Relaxed structures from a DFT study of Au on Hf's site in HfS2 (P-3m1)

They can include metastable forms and reference structures, such as a clean host or a free molecule. Learned potentials proposed many of the starting structures, and made any amorphous part.

A periodic cell (AuHf17S36, charge -1), relaxed in r2SCAN+rVV10:
54
Lattice="10.8913 0 0 5.4457 9.4321 0 0 0 11.7602" pbc="T T T"
Au 0.004 0.001 0.002
Hf 10.917 6.313 0.005
Hf 9.019 9.414 0.004
Hf 9.136 3.179 0.23
Hf 12.63 3.156 0.224
S 5.453 5.266 1.335
S 7.162 8.353 1.331
S 14.633 8.372 1.332
S 9.01 5.381 1.418
S 12.787 5.373 1.411
S 10.897 8.402 1.426
S 3.659 2.06 1.483
S 7.231 2.063 1.483
S 10.889 2.437 1.744
S 5.45 1.04 4.448
S 3.622 4.185 4.442
S 7.274 4.183 4.441
S 5.449 7.342 4.436
S 9.082 7.339 4.447
S 12.707 7.339 4.445
S 1.815 1.054 4.456
S 9.08 1.055 4.455
S 10.894 4.206 4.477
Hf 0 0.001 5.88
Hf 3.628 0.001 5.881
Hf 7.27 0 5.88
Hf 5.448 3.139 5.868
Hf 9.083 3.147 5.897
Hf 12.703 3.147 5.896
Hf 3.639 6.286 5.865
Hf 7.258 6.284 5.863
Hf 10.895 6.295 5.893
S 3.636 2.095 7.316
S 7.259 2.094 7.315
S 10.893 2.092 7.325
S 5.447 5.226 7.284
S 9.068 5.249 7.318
S 12.72 5.249 7.318
S 7.261 8.378 7.303
S 10.894 8.393 7.313
S 14.525 8.378 7.306
S 5.456 6.995 10.016
S 5.447 1.03 10.335
S 3.556 4.061 10.348
S 7.336 4.053 10.342
S 9.113 7.368 10.273
S 12.684 7.371 10.273
S 1.712 1.061 10.429
S 9.182 1.079 10.431
S 10.891 4.169 10.423
Hf 3.713 6.279 11.535
Hf 7.209 6.254 11.529
Hf 7.323 0.014 11.755
Hf 5.425 3.122 11.753

A periodic cell (AuHf17S36, charge +1), relaxed in r2SCAN+rVV10 with forces of up to 0.11 eV/Å left:
54
Lattice="10.8913 0 0 5.4457 9.4321 0 0 0 11.7602" pbc="T T T"
Hf 5.442 3.12 0.048
Hf 9.062 3.161 0.001
S 10.878 2.008 1.406
S 3.608 2.073 1.431
S 7.275 2.081 1.44
S 5.448 5.236 1.428
S 9.088 5.237 1.434
S 12.695 5.231 1.425
S 7.185 8.405 1.413
S 10.89 8.371 1.423
S 14.594 8.418 1.419
S 1.827 1.055 4.445
S 9.085 1.054 4.446
S 10.905 4.188 4.431
S 5.456 7.342 4.449
S 12.728 7.348 4.431
S 9.077 7.351 4.435
S 5.457 1.066 4.455
S 3.649 4.196 4.456
S 7.261 4.194 4.46
Hf 0.011 0.008 5.88
Hf 3.638 0.011 5.881
Hf 7.274 0.009 5.88
Hf 1.827 3.146 5.88
Hf 5.451 3.15 5.904
Hf 9.089 3.148 5.88
Hf 3.643 6.297 5.883
Hf 7.268 6.298 5.885
Hf 10.904 6.295 5.859
S 3.631 2.099 7.336
S 7.279 2.098 7.331
S 10.904 2.104 7.314
S 12.71 5.248 7.305
S 5.455 5.255 7.335
S 9.094 5.25 7.305
S 7.274 8.393 7.315
S 10.9 8.382 7.304
S 14.531 8.391 7.314
S 1.735 0.997 10.338
S 5.442 1.036 10.327
S 9.149 1.011 10.343
S 3.636 4.175 10.333
S 7.248 4.178 10.323
S 10.888 4.178 10.317
S 9.068 7.331 10.312
S 12.719 7.342 10.322
S 5.455 7.401 10.347
Hf 10.893 6.287 11.707
Hf 7.251 -0.001 11.757
Hf 12.704 3.153 11.757
Hf 3.625 6.27 11.757
Hf 7.279 6.258 11.753
Au 5.444 9.423 11.757
Hf 9.08 9.416 11.755

A periodic cell (AuHf17S36, charge -3), relaxed in r2SCAN+rVV10 with forces of up to 0.13 eV/Å left:
54
Lattice="10.8913 0 0 5.4457 9.4321 0 0 0 11.7602" pbc="T T T"
Hf 12.621 3.006 0.016
Hf 10.917 6.304 0.038
Hf 8.912 9.428 0.022
Au 0.612 0.356 1.261
S 9.046 5.223 1.319
S 7.256 2.118 1.374
S 5.462 5.22 1.372
S 12.736 5.254 1.383
S 10.919 8.404 1.385
S 14.508 8.373 1.438
S 3.653 2.107 1.464
S 10.74 2.514 1.591
S 7.541 8.046 1.597
S 1.792 1.036 4.47
S 5.426 1.036 4.456
S 9.067 1.041 4.462
S 3.608 4.184 4.456
S 7.247 4.186 4.46
S 10.876 4.194 4.48
S 5.429 7.331 4.463
S 9.071 7.323 4.48
S 12.685 7.325 4.454
Hf 5.425 3.13 5.896
Hf 9.06 3.135 5.897
Hf 12.692 3.139 5.896
Hf 7.245 6.279 5.891
Hf 10.884 6.283 5.901
Hf 14.507 6.281 5.884
Hf 9.059 9.422 5.898
Hf 12.694 9.423 5.88
Hf 16.319 9.423 5.912
S 3.614 2.088 7.323
S 7.239 2.081 7.316
S 10.874 2.086 7.327
S 5.424 5.229 7.315
S 9.055 5.229 7.325
S 12.7 5.231 7.327
S 7.245 8.373 7.327
S 10.883 8.383 7.324
S 14.497 8.37 7.32
S 9.003 1.091 10.238
S 7.202 4.158 10.232
S 5.448 7.246 10.235
S 1.892 1.09 10.262
S 10.922 4.196 10.281
S 12.702 7.333 10.29
S 9.096 7.362 10.282
S 5.41 0.991 10.354
S 3.57 4.186 10.352
Hf 9.042 3.089 11.583
Hf 7.199 6.29 11.585
Hf 7.388 0.011 11.727
Hf 5.374 3.099 11.672
Hf 3.705 6.391 11.724

A periodic cell (AuHf17S36, atomic moments summing to 0.7 μB), relaxed in r2SCAN+rVV10:
54
Lattice="10.8913 0 0 5.4457 9.4321 0 0 0 11.7602" pbc="T T T"
Au 0.003 0 0
Hf 5.432 3.123 0.025
Hf 9.053 9.421 0.005
Hf 12.668 3.148 0.103
Hf 9.095 3.168 0.099
S 5.451 5.253 1.391
S 9.057 5.306 1.428
S 12.74 5.3 1.419
S 7.184 8.387 1.377
S 10.899 8.392 1.425
S 14.611 8.408 1.38
S 3.635 2.072 1.461
S 7.252 2.08 1.461
S 10.884 2.214 1.572
S 1.819 1.048 4.449
S 9.077 1.049 4.45
S 5.449 1.05 4.449
S 7.26 4.188 4.45
S 10.895 4.195 4.448
S 5.448 7.336 4.447
S 9.074 7.342 4.439
S 12.715 7.341 4.437
S 3.638 4.189 4.451
Hf 0.002 0 5.88
Hf 3.633 0.001 5.88
Hf 7.264 0.001 5.88
Hf 1.817 3.143 5.883
Hf 5.448 3.138 5.888
Hf 9.078 3.143 5.883
Hf 3.634 6.289 5.878
Hf 7.262 6.288 5.878
Hf 10.896 6.295 5.872
S 3.63 2.092 7.323
S 7.267 2.091 7.323
S 10.893 2.097 7.314
S 5.447 5.237 7.314
S 9.083 5.244 7.309
S 12.706 5.243 7.31
S 7.265 8.384 7.309
S 10.894 8.384 7.311
S 14.522 8.384 7.311
S 5.459 7.218 10.188
S 5.445 1.041 10.333
S 3.603 4.132 10.341
S 7.286 4.127 10.332
S 9.092 7.353 10.299
S 12.707 7.361 10.299
S 1.732 1.024 10.379
S 9.16 1.046 10.382
S 10.893 4.179 10.367
Hf 3.674 6.285 11.657
Hf 7.249 6.265 11.66
Hf 10.911 6.309 11.735
Hf 7.29 0.013 11.755

A periodic cell (AuHf17S36, charge -3), relaxed in r2SCAN+rVV10 with forces of up to 0.19 eV/Å left:
54
Lattice="10.8913 0 0 5.4457 9.4321 0 0 0 11.7602" pbc="T T T"
Hf 7.368 0.001 0.006
Hf 10.926 6.283 0.076
Hf 3.723 6.389 0.082
Hf 7.284 6.37 0.139
Hf 8.997 9.416 0.07
S 7.303 2.094 1.446
S 9.132 5.176 1.434
S 12.727 5.19 1.435
S 10.93 8.387 1.425
S 3.665 2.114 1.472
S 10.914 2.116 1.456
S 5.466 5.217 1.507
S 7.45 8.303 1.593
S 14.341 8.297 1.637
S 1.831 1.069 4.464
S 5.457 1.067 4.454
S 9.101 1.069 4.458
S 3.639 4.217 4.463
S 7.281 4.221 4.461
S 10.917 4.207 4.462
S 5.467 7.356 4.475
S 9.089 7.352 4.466
S 12.736 7.351 4.464
Hf 0.019 0.017 5.896
Hf 3.647 0.015 5.89
Hf 7.282 0.015 5.881
Hf 1.831 3.158 5.905
Hf 5.455 3.169 5.884
Hf 9.09 3.16 5.888
Hf 3.652 6.307 5.908
Hf 7.282 6.309 5.909
Hf 10.909 6.305 5.88
S 3.653 2.109 7.326
S 7.266 2.119 7.3
S 10.904 2.111 7.328
S 9.096 5.25 7.329
S 5.465 5.253 7.337
S 12.719 5.255 7.327
S 7.279 8.403 7.334
S 10.914 8.402 7.318
S 14.538 8.405 7.33
S 8.736 1.24 10.048
S 1.914 1.051 10.331
S 10.931 4.185 10.32
S 5.427 1.03 10.396
S 3.659 4.233 10.388
S 7.267 4.257 10.396
S 5.499 7.345 10.419
S 9.105 7.315 10.373
S 12.754 7.316 10.357
Au 10.285 0.173 11.595
Hf 9.16 3.028 11.716
Hf 1.828 3.051 11.743
Hf 5.481 3.14 11.737

A periodic cell (AuHf17S36, charge -3), relaxed in r2SCAN+rVV10 with forces of up to 0.15 eV/Å left:
54
Lattice="10.8913 0 0 5.4457 9.4321 0 0 0 11.7602" pbc="T T T"
Hf 10.864 6.282 0.033
Hf 7.167 6.395 0.013
Hf 8.973 9.416 0.014
Au 6.09 9.37 0.191
S 3.585 2.104 1.422
S 7.23 2.106 1.398
S 10.818 2.175 1.431
S 5.405 5.237 1.427
S 9.057 5.192 1.368
S 12.69 5.212 1.379
S 10.915 8.395 1.376
S 14.471 8.378 1.4
S 7.563 8.174 1.705
S 1.794 1.038 4.438
S 5.421 1.044 4.444
S 9.05 1.04 4.433
S 3.614 4.189 4.439
S 7.235 4.191 4.439
S 10.865 4.189 4.431
S 5.426 7.33 4.438
S 12.677 7.337 4.435
S 9.064 7.325 4.462
Hf 5.423 3.134 5.89
Hf 9.052 3.135 5.864
Hf 12.683 3.142 5.858
Hf 7.24 6.28 5.876
Hf 10.877 6.278 5.874
Hf 14.5 6.284 5.856
Hf 9.053 9.43 5.879
Hf 12.683 9.429 5.873
Hf 16.311 9.427 5.87
S 3.593 2.092 7.304
S 7.24 2.09 7.302
S 10.869 2.089 7.292
S 5.413 5.238 7.3
S 9.054 5.225 7.303
S 12.692 5.228 7.3
S 7.236 8.378 7.302
S 10.875 8.376 7.307
S 14.496 8.375 7.296
S 1.968 1.122 10.15
S 8.912 1.133 10.19
S 5.407 1.028 10.34
S 3.589 4.205 10.335
S 7.208 4.234 10.331
S 10.871 4.202 10.268
S 5.42 7.265 10.273
S 9.044 7.339 10.316
S 12.665 7.318 10.286
Hf 7.355 0.015 11.696
Hf 12.593 3.026 11.722
Hf 5.403 3.134 11.686
Hf 9.053 3.07 11.651
Hf 14.519 6.369 11.745

A periodic cell (AuHf35S72, charge -1), relaxed in r2SCAN+rVV10:
108
Lattice="10.8913 -6.2881 -5.8801 0 12.5762 -5.8801 10.8913 6.2881 5.8801" pbc="T T T"
S 3.638 10.505 -7.357
S 18.145 10.504 -7.358
S 9.084 1.063 -7.323
S 12.698 1.063 -7.323
S 7.257 4.207 -7.319
S 10.891 4.21 -7.313
S 14.525 4.206 -7.319
S 5.438 7.329 -7.309
S 9.069 7.345 -7.299
S 12.715 7.346 -7.299
S 16.344 7.33 -7.308
S 7.252 10.478 -7.304
S 10.891 10.482 -7.285
S 14.529 10.477 -7.306
S 10.891 -2.099 -7.228
Hf 10.891 0.03 -5.866
Hf 5.445 3.143 -5.88
Hf 9.07 3.156 -5.887
Hf 12.713 3.157 -5.886
Hf 3.625 6.292 -5.855
Hf 7.251 6.298 -5.872
Hf 10.892 6.3 -5.876
Hf 14.533 6.297 -5.872
Hf 18.157 6.292 -5.855
Hf 5.406 9.431 -5.884
Hf 9.066 9.441 -5.861
Hf 12.717 9.441 -5.862
Hf 16.377 9.434 -5.884
Hf 14.555 12.574 -5.881
Hf 9.156 -3.132 -5.683
Hf 12.626 -3.133 -5.683
S 7.26 2.107 -4.459
S 14.522 2.108 -4.459
S 3.569 8.406 -4.497
S 18.212 8.406 -4.497
S 1.706 11.51 -4.53
S 5.407 11.525 -4.458
S 16.375 11.526 -4.456
S 20.077 11.51 -4.53
S 9.053 -0.939 -4.406
S 12.729 -0.938 -4.407
S 10.891 2.133 -4.445
S 5.449 5.231 -4.437
S 12.71 5.249 -4.446
S 16.333 5.23 -4.436
S 9.074 5.25 -4.447
S 7.24 8.393 -4.444
S 10.892 8.39 -4.436
S 14.542 8.393 -4.445
S 9.061 11.539 -4.446
S 12.72 11.539 -4.445
S 10.891 -3.853 -4.159
S 10.891 16.428 -1.723
S 9.053 13.513 -1.474
S 12.729 13.513 -1.475
S 5.407 1.048 -1.425
S 9.062 1.035 -1.436
S 12.721 1.035 -1.435
S 16.375 1.049 -1.423
S 1.705 1.065 -1.351
S 20.077 1.065 -1.351
S 3.571 4.169 -1.384
S 7.239 4.181 -1.436
S 10.89 4.184 -1.444
S 14.542 4.182 -1.437
S 18.213 4.169 -1.384
S 5.449 7.344 -1.445
S 9.073 7.325 -1.435
S 12.709 7.324 -1.435
S 16.333 7.344 -1.445
S 10.892 10.441 -1.435
S 7.261 10.467 -1.422
S 14.522 10.467 -1.422
Hf 9.157 15.708 -0.197
Hf 12.625 15.706 -0.198
Au 0 -0.001 -0.001
Hf 3.546 0 0
Hf 7.227 0.001 -0.001
Hf 10.891 -0.001 0
Hf 18.236 -0.001 0
Hf 5.405 3.14 0.003
Hf 9.065 3.133 -0.019
Hf 12.717 3.134 -0.02
Hf 16.376 3.144 0.003
Hf 3.625 6.282 -0.026
Hf 7.25 6.277 -0.009
Hf 10.89 6.275 -0.005
Hf 14.531 6.277 -0.009
Hf 18.157 6.282 -0.026
Hf 5.445 9.431 0
Hf 9.069 9.418 0.006
Hf 12.713 9.417 0.006
Hf 10.891 12.545 -0.015
S 10.891 14.674 1.347
S 7.253 2.098 1.425
S 10.892 2.092 1.404
S 14.53 2.097 1.423
S 5.438 5.244 1.427
S 9.068 5.229 1.418
S 12.713 5.23 1.418
S 16.344 5.246 1.428
S 7.257 8.368 1.438
S 10.891 8.365 1.432
S 14.526 8.367 1.439
S 9.085 11.512 1.442
S 12.698 11.511 1.442
S 3.638 2.07 1.478
S 18.144 2.07 1.476

A periodic cell (AuHf35S72, charge +1), relaxed in r2SCAN+rVV10:
108
Lattice="10.8913 -6.2881 -5.8801 0 12.5762 -5.8801 10.8913 6.2881 5.8801" pbc="T T T"
S 10.882 -2.107 -7.312
S 9.065 1.04 -7.314
S 12.702 1.04 -7.314
S 7.257 4.187 -7.319
S 10.885 4.183 -7.307
S 14.512 4.186 -7.32
S 5.437 7.329 -7.316
S 9.068 7.33 -7.308
S 12.7 7.329 -7.308
S 16.332 7.329 -7.316
S 3.618 10.475 -7.319
S 7.25 10.475 -7.316
S 10.884 10.47 -7.318
S 14.518 10.477 -7.314
S 18.151 10.479 -7.316
Hf 12.711 -3.123 -5.88
Hf 10.883 0.001 -5.892
Hf 9.071 3.14 -5.876
Hf 12.699 3.14 -5.876
Hf 7.256 6.282 -5.877
Hf 10.884 6.281 -5.871
Hf 14.513 6.28 -5.878
Hf 5.441 9.422 -5.894
Hf 9.068 9.423 -5.878
Hf 12.7 9.423 -5.878
Hf 16.328 9.423 -5.894
Hf 3.655 12.563 -5.883
Hf 7.261 12.568 -5.881
Hf 10.883 12.569 -5.882
Hf 14.507 12.571 -5.882
Hf 18.114 12.569 -5.882
Au 21.775 12.569 -5.881
S 10.884 -4.28 -4.476
S 1.738 11.563 -4.478
S 20.029 11.562 -4.478
S 9.076 -1.067 -4.443
S 12.692 -1.064 -4.443
S 7.252 2.086 -4.445
S 10.886 2.085 -4.446
S 14.517 2.087 -4.443
S 5.435 5.233 -4.446
S 9.064 5.232 -4.441
S 12.704 5.232 -4.442
S 16.333 5.231 -4.445
S 3.615 8.391 -4.443
S 7.246 8.381 -4.448
S 10.884 8.383 -4.444
S 14.522 8.38 -4.449
S 18.153 8.389 -4.444
S 5.426 11.517 -4.441
S 9.066 11.525 -4.446
S 12.702 11.525 -4.447
S 16.344 11.52 -4.442
S 1.739 1 -1.402
S 5.424 1.043 -1.44
S 9.065 1.037 -1.437
S 12.701 1.037 -1.437
S 16.345 1.044 -1.441
S 20.03 1 -1.404
S 3.616 4.173 -1.437
S 7.25 4.184 -1.436
S 10.883 4.18 -1.441
S 14.52 4.181 -1.435
S 18.153 4.171 -1.439
S 5.435 7.33 -1.439
S 9.064 7.329 -1.442
S 12.703 7.33 -1.441
S 16.333 7.329 -1.437
S 7.25 10.475 -1.438
S 10.882 10.474 -1.437
S 14.518 10.476 -1.437
S 9.076 13.628 -1.44
S 12.692 13.631 -1.439
S 10.884 16.842 -1.407
Hf 5.446 3.142 0.011
Hf 9.068 3.139 -0.006
Hf 12.698 3.139 -0.005
Hf 16.325 3.14 0.011
Hf 19.945 3.163 0
Hf 3.63 6.293 0
Hf 7.255 6.281 -0.006
Hf 10.883 6.28 -0.012
Hf 14.512 6.279 -0.005
Hf 18.138 6.29 -0.001
Hf 5.438 9.424 -0.001
Hf 9.068 9.421 -0.007
Hf 12.697 9.422 -0.006
Hf 16.331 9.425 -0.002
Hf 7.247 12.559 -0.002
Hf 10.884 12.559 0.008
Hf 14.521 12.561 -0.002
Hf 9.053 15.688 -0.003
Hf 12.717 15.69 -0.004
S 3.617 2.083 1.426
S 7.253 2.085 1.433
S 10.883 2.092 1.436
S 14.515 2.088 1.433
S 18.151 2.085 1.431
S 5.436 5.235 1.434
S 9.067 5.232 1.425
S 12.7 5.233 1.425
S 16.331 5.233 1.434
S 7.254 8.375 1.437
S 10.883 8.378 1.424
S 14.513 8.376 1.436
S 9.066 11.521 1.431
S 12.703 11.522 1.431
S 10.886 14.67 1.424

A periodic cell (AuHf35S72, charge -3), relaxed in r2SCAN+rVV10:
108
Lattice="10.8913 -6.2881 -5.8801 0 12.5762 -5.8801 10.8913 6.2881 5.8801" pbc="T T T"
Au 11.522 6.658 -10.506
S 10.929 -2.071 -7.384
S 9.093 1.072 -7.364
S 7.283 4.204 -7.359
S 5.474 7.338 -7.363
S 3.669 10.499 -7.378
S 18.157 10.481 -7.359
S 12.723 1.069 -7.347
S 10.917 4.209 -7.337
S 14.546 4.202 -7.309
S 9.104 7.349 -7.336
S 12.732 7.35 -7.315
S 16.343 7.349 -7.33
S 7.287 10.483 -7.344
S 10.912 10.495 -7.307
S 14.536 10.479 -7.33
Hf 10.903 -0.025 -5.912
Hf 9.091 3.146 -5.926
Hf 12.726 3.137 -5.896
Hf 7.271 6.299 -5.926
Hf 10.911 6.297 -5.899
Hf 14.557 6.3 -5.883
Hf 5.43 9.453 -5.91
Hf 9.081 9.451 -5.895
Hf 12.735 9.453 -5.883
Hf 16.398 9.467 -5.883
S 9.061 -1.002 -4.521
S 12.716 -1.009 -4.485
S 7.272 2.115 -4.494
S 10.896 2.109 -4.484
S 14.535 2.101 -4.471
S 5.469 5.238 -4.493
S 9.087 5.245 -4.485
S 12.721 5.246 -4.467
S 16.364 5.245 -4.47
S 3.663 8.346 -4.517
S 7.276 8.379 -4.483
S 10.905 8.391 -4.466
S 14.544 8.395 -4.462
S 18.174 8.38 -4.484
S 5.485 11.515 -4.484
S 9.088 11.537 -4.47
S 12.726 11.547 -4.471
S 16.348 11.548 -4.485
S 19.937 11.51 -4.476
S 10.766 -3.762 -4.316
S 2.119 11.211 -4.31
S 1.963 1.131 -1.534
S 9.092 1.052 -1.454
S 12.709 1.051 -1.453
S 16.322 1.056 -1.478
S 19.899 1.116 -1.517
S 7.273 4.199 -1.467
S 10.895 4.199 -1.462
S 14.512 4.207 -1.478
S 18.107 4.254 -1.513
S 5.457 7.347 -1.454
S 9.084 7.337 -1.462
S 12.707 7.336 -1.468
S 16.336 7.356 -1.478
S 7.265 10.48 -1.454
S 10.899 10.464 -1.477
S 14.539 10.471 -1.478
S 9.078 13.606 -1.477
S 12.738 13.557 -1.51
S 10.918 16.673 -1.511
S 5.454 1.041 -1.441
S 3.63 4.202 -1.442
Hf 19.957 3.09 -0.182
Hf 12.656 15.738 -0.174
Hf 5.419 3.128 -0.053
Hf 16.356 3.131 -0.068
Hf 16.355 9.442 -0.052
Hf 10.892 12.599 -0.067
Hf 3.476 0.009 -0.006
Hf 7.223 0.004 -0.027
Hf 10.899 0.012 -0.013
Hf 14.581 0.007 -0.035
Hf 18.301 0.021 -0.05
Hf 1.746 3.005 -0.01
Hf 9.071 3.141 -0.031
Hf 12.718 3.145 -0.038
Hf 3.615 6.252 -0.028
Hf 7.256 6.285 -0.03
Hf 10.898 6.292 -0.022
Hf 14.538 6.296 -0.041
Hf 18.178 6.288 -0.048
Hf 5.461 9.432 -0.013
Hf 9.082 9.442 -0.038
Hf 12.722 9.442 -0.042
Hf 7.298 12.623 -0.036
Hf 14.536 12.597 -0.046
Hf 9.168 15.837 -0.047
S 3.668 2.117 1.433
S 7.27 2.105 1.4
S 10.902 2.113 1.403
S 14.534 2.114 1.392
S 18.154 2.136 1.366
S 5.459 5.242 1.4
S 9.083 5.243 1.399
S 12.72 5.248 1.393
S 16.343 5.25 1.377
S 7.281 8.383 1.404
S 10.905 8.391 1.392
S 14.54 8.394 1.385
S 9.098 11.529 1.392
S 12.72 11.526 1.378
S 10.927 14.65 1.371

A periodic cell (AuHf35S72, atomic moments summing to 0.7 μB), relaxed in r2SCAN+rVV10:
108
Lattice="10.8913 -6.2881 -5.8801 0 12.5762 -5.8801 10.8913 6.2881 5.8801" pbc="T T T"
S 10.892 -2.101 -7.272
S 9.079 1.051 -7.316
S 12.702 1.052 -7.316
S 7.265 4.196 -7.316
S 10.893 4.198 -7.31
S 14.52 4.196 -7.317
S 5.443 7.332 -7.316
S 9.073 7.341 -7.306
S 12.71 7.34 -7.305
S 16.341 7.332 -7.314
S 3.633 10.495 -7.335
S 7.256 10.482 -7.314
S 10.892 10.48 -7.308
S 14.529 10.484 -7.312
S 18.151 10.497 -7.337
Hf 10.891 0.018 -5.873
Hf 5.446 3.144 -5.88
Hf 9.079 3.149 -5.879
Hf 12.707 3.149 -5.878
Hf 3.629 6.289 -5.875
Hf 7.259 6.293 -5.876
Hf 10.891 6.293 -5.875
Hf 14.524 6.292 -5.876
Hf 18.157 6.29 -5.875
Hf 5.431 9.431 -5.892
Hf 9.071 9.436 -5.874
Hf 12.713 9.436 -5.875
Hf 16.356 9.432 -5.891
Hf 9.11 -3.134 -5.789
Hf 12.674 -3.133 -5.788
S 3.597 8.403 -4.476
S 18.185 8.402 -4.473
S 1.729 11.546 -4.499
S 20.054 11.545 -4.501
S 9.071 -1.006 -4.421
S 12.71 -1.004 -4.419
S 7.261 2.101 -4.45
S 10.893 2.111 -4.438
S 14.523 2.101 -4.449
S 5.444 5.239 -4.445
S 9.074 5.243 -4.443
S 12.709 5.243 -4.443
S 16.34 5.24 -4.445
S 7.249 8.391 -4.448
S 10.892 8.39 -4.444
S 14.536 8.391 -4.449
S 5.42 11.521 -4.449
S 9.067 11.535 -4.448
S 12.717 11.535 -4.449
S 16.363 11.522 -4.449
S 10.893 -4.066 -4.304
S 10.89 16.643 -1.578
S 9.073 13.581 -1.461
S 12.713 13.583 -1.46
S 1.729 1.032 -1.38
S 9.067 1.041 -1.43
S 12.716 1.041 -1.431
S 20.054 1.031 -1.382
S 5.421 1.055 -1.431
S 16.363 1.056 -1.432
S 3.598 4.175 -1.408
S 7.247 4.186 -1.43
S 10.892 4.186 -1.435
S 14.535 4.186 -1.432
S 18.186 4.174 -1.406
S 5.443 7.336 -1.435
S 9.075 7.333 -1.437
S 12.71 7.333 -1.437
S 16.34 7.337 -1.436
S 7.26 10.476 -1.432
S 10.89 10.466 -1.443
S 14.523 10.475 -1.431
Hf 9.11 15.71 -0.093
Hf 12.673 15.711 -0.093
Au 0.001 0 -0.001
Hf 3.604 0 0.001
Hf 7.244 -0.001 0
Hf 10.892 0 0
Hf 14.54 0.002 0
Hf 18.179 0.001 -0.001
Hf 5.427 3.145 0.011
Hf 9.07 3.141 -0.005
Hf 12.713 3.141 -0.005
Hf 16.353 3.146 0.011
Hf 3.626 6.287 -0.006
Hf 7.259 6.285 -0.004
Hf 10.892 6.284 -0.005
Hf 14.525 6.284 -0.004
Hf 18.155 6.288 -0.006
Hf 5.446 9.432 0
Hf 9.076 9.428 -0.002
Hf 12.704 9.428 -0.002
Hf 10.892 12.559 -0.008
S 7.254 2.093 1.432
S 10.892 2.096 1.429
S 14.528 2.095 1.434
S 5.441 5.245 1.434
S 9.074 5.237 1.425
S 12.71 5.236 1.425
S 16.341 5.245 1.435
S 7.263 8.381 1.437
S 10.89 8.379 1.43
S 14.519 8.381 1.436
S 9.081 11.525 1.434
S 12.704 11.525 1.434
S 10.891 14.677 1.391
S 3.632 2.08 1.457
S 18.151 2.082 1.455

A periodic cell (AuHf17S36, charge -3), relaxed in r2SCAN+rVV10 with forces of up to 0.13 eV/Å left:
54
Lattice="10.8913 0 0 5.4457 9.4321 0 0 0 11.7602" pbc="T T T"
Hf 12.844 9.424 0.025
Hf 10.91 6.284 0.055
Hf 3.686 6.378 0.105
Hf 7.242 6.392 0.114
Hf 9.01 9.405 0.064
S 7.289 2.106 1.435
S 9.102 5.2 1.416
S 12.696 5.189 1.417
S 10.928 8.397 1.411
S 3.627 2.112 1.451
S 10.876 2.156 1.459
S 5.454 5.208 1.5
S 7.42 8.332 1.565
S 14.365 8.311 1.596
S 1.809 1.064 4.446
S 5.44 1.061 4.435
S 9.08 1.061 4.442
S 3.622 4.212 4.448
S 7.262 4.212 4.444
S 10.897 4.203 4.447
S 12.72 7.346 4.445
S 5.446 7.347 4.461
S 9.07 7.343 4.452
Hf 3.63 0.011 5.869
Hf 7.263 0.006 5.866
Hf 10.889 0.01 5.878
Hf 5.438 3.159 5.867
Hf 9.069 3.152 5.867
Hf 12.703 3.15 5.886
Hf 7.263 6.3 5.893
Hf 10.898 6.3 5.867
Hf 14.521 6.302 5.894
S 3.636 2.104 7.302
S 7.252 2.111 7.282
S 10.883 2.105 7.311
S 5.442 5.243 7.32
S 9.082 5.244 7.31
S 12.699 5.246 7.314
S 7.26 8.394 7.313
S 10.892 8.394 7.302
S 14.518 8.397 7.318
S 8.688 1.241 10.042
S 1.991 1.095 10.218
S 10.905 4.199 10.297
S 5.425 1.027 10.393
S 3.639 4.247 10.382
S 7.231 4.276 10.374
S 9.084 7.321 10.356
S 12.743 7.328 10.352
S 5.45 7.403 10.45
Au 10.594 0.464 11.288
Hf 1.769 3.028 11.724
Hf 5.44 3.14 11.714
Hf 9.105 3.059 11.7

A periodic cell (AuHf17S36, charge +1), relaxed in HSE06:
54
Lattice="10.8913 0 0 5.4457 9.4321 0 0 0 11.7602" pbc="T T T"
Hf 5.44 3.129 0.042
Hf 3.629 6.266 -0.001
S 10.88 1.994 1.397
S 3.611 2.08 1.435
S 7.273 2.085 1.438
S 5.446 5.237 1.438
S 9.088 5.24 1.438
S 12.701 5.234 1.431
S 7.171 8.414 1.401
S 10.89 8.372 1.428
S 14.61 8.426 1.407
S 1.826 1.054 4.444
S 9.084 1.054 4.444
S 10.901 4.188 4.427
S 5.456 7.339 4.445
S 9.076 7.346 4.429
S 12.725 7.345 4.428
S 5.456 1.064 4.452
S 3.649 4.194 4.452
S 7.262 4.193 4.452
Hf 0.009 0.005 5.88
Hf 3.639 0.005 5.88
Hf 7.272 0.006 5.879
Hf 1.824 3.149 5.879
Hf 9.086 3.15 5.878
Hf 5.454 3.15 5.902
Hf 3.641 6.295 5.881
Hf 7.269 6.294 5.882
Hf 10.902 6.293 5.858
S 3.631 2.097 7.331
S 7.279 2.096 7.331
S 10.901 2.103 7.314
S 9.094 5.25 7.308
S 12.708 5.25 7.308
S 5.455 5.255 7.334
S 7.272 8.389 7.316
S 10.901 8.379 7.308
S 14.529 8.389 7.316
S 1.723 0.991 10.348
S 5.444 1.044 10.326
S 3.635 4.178 10.327
S 7.248 4.176 10.319
S 10.89 4.177 10.318
S 9.065 7.333 10.322
S 12.725 7.34 10.323
S 9.165 1.004 10.355
S 5.455 7.422 10.358
Hf 10.898 6.285 11.716
Hf 9.063 3.163 11.759
Hf 12.708 3.152 11.757
Hf 7.272 6.253 11.758
Au 5.445 9.425 11.758
Hf 9.084 9.423 11.758
Hf 12.695 9.431 11.758
